A (110) slab of ZnSe (10.0 Å thick film) was studied in PBE, where its calculated band gap equals 1.90 eV. In experiments on bulk ZnSe (cubic, F-43m), the band gap is 2.67 eV (300 K).
cubic Ag2O (space group Pn-3m) was studied in LDA, where its volume equals 17.0 Å³/atom. Experimentally, it has a volume of 17.50 Å³/atom (diffraction).
Within PBE, a (110) slab of B2 FeAl (4.1 Å thick film) is found to have a mean distance to the nearest neighbour of 2.571 Å, a distance between the film's outermost nuclei of 2.793 Å and a shortest distance between two atoms of 2.571 Å.
A nanosheet of α-PbO (space group P4/nmm, no. 129) (1L) was studied in WC, where its electron affinity equals 1.64 eV.